Simulation summary

## Ba3Ti2SnO9 (space group Amm2), +1.6% uniaxial strain along [001]
SevenNet-l3i5 (machine-learned potential) results
volume: 14 Å³/atom

## 3R-MoS2 (space group R3m), +0.8% uniaxial strain along [11-20]
PBE+D3(BJ) results
volume: 17 Å³/atom
observed: unstrained MoS2 (R3m): volume 17.73 Å³/atom (diffraction)

## Ge₅Si₃ (space group P4̄3m)
SCAN results
volume: 22 Å³/atom

## Hg₃InNa₈Pb₄ (space group P6̄m2), (0001)-plane biaxial strain: +3%
DFT-PBE results
volume: 32 Å³/atom

## GePt₂ (space group P6₃/mmc), under 20 GPa
DFT-PBEsol results
volume: 14 Å³/atom

## Mg₅O₇Zn₂ (space group C2/m), (100)-plane biaxial strain: -1.5%
DFT-PBE results
volume: 10 Å³/atom

## Hf4SnGeSi2O16 (space group P-4m2)
DFT-PBEsol results
volume: 11 Å³/atom

## HfMo5CN5 (space group P3m1), -1.5% biaxial strain in the (11-20) plane
DFT-PBEsol results
volume: 10 Å³/atom

## N₅Ti₂VZr₂ (space group R3m)
PET-OMat-S (machine-learned potential) results
volume: 10 Å³/atom

## O₆RuSnSr₂ (space group P4/mmm)
DFT (LDA) results
remark: doubtful
volume: 12 Å³/atom

## cadmium monosulfide (space group P6₃mc), under 1.5 GPa
Stillinger-Weber (force field) results
volume: 24 Å³/atom
observed: CdS (F-43m) at ambient pressure: volume 24.81 Å³/atom (diffraction)

## NaLaW2Se8 (space group I-4)
DFT-PBEsol results
volume: 27 Å³/atom

## HfZr2TiN4 (space group Pmm2), +0.75% uniaxial strain along [100]
DFT-PBE results
volume: 11 Å³/atom

## 2H-SSeW (space group P6₃mc)
GFN1-xTB (tight binding) results
volume: 18 Å³/atom

## AlAs₃Ga₃P (space group Cm)
PET-OMAD-S (machine-learned potential) results
volume: 22 Å³/atom

## CoPd (space group R3̄m)
MEAM (force field) results
volume: 13 Å³/atom

## rhombohedral potassium metaniobate
DFT-PBE results
volume: 13 Å³/atom
observed: KNbO3 (P4mm): volume 12.98 Å³/atom (diffraction)

## cuprite red copper oxide
DFT-PBE results
volume: 13 Å³/atom
observed: volume 12.97 Å³/atom (diffraction)

## A7 elemental antimony, under uniaxial strain of -1.5% in the [11̄00] direction
DFT-PBE results
volume: 32 Å³/atom
observed: unstrained Sb (R-3m): volume 29.96 Å³/atom (4 K, diffraction)

## AlAsGa₂N₄ (space group P4̄m2), under 6 GPa
r2SCAN+D4 results
volume: 12 Å³/atom

## Ba₆O₁₀SiV (space group I4̄2m)
DFT-PBEsol results
volume: 17 Å³/atom

## B1 magnesium selenide
PBE+D3 results
volume: 21 Å³/atom

## Ca₂O₆RuZr (space group Fm3̄m)
DFT-PBEsol results
volume: 12 Å³/atom

## SSeTe₂W₂ (space group P3m1), (0001)-plane biaxial strain: +1.5%
r2SCAN+D3(BJ) results
volume: 23 Å³/atom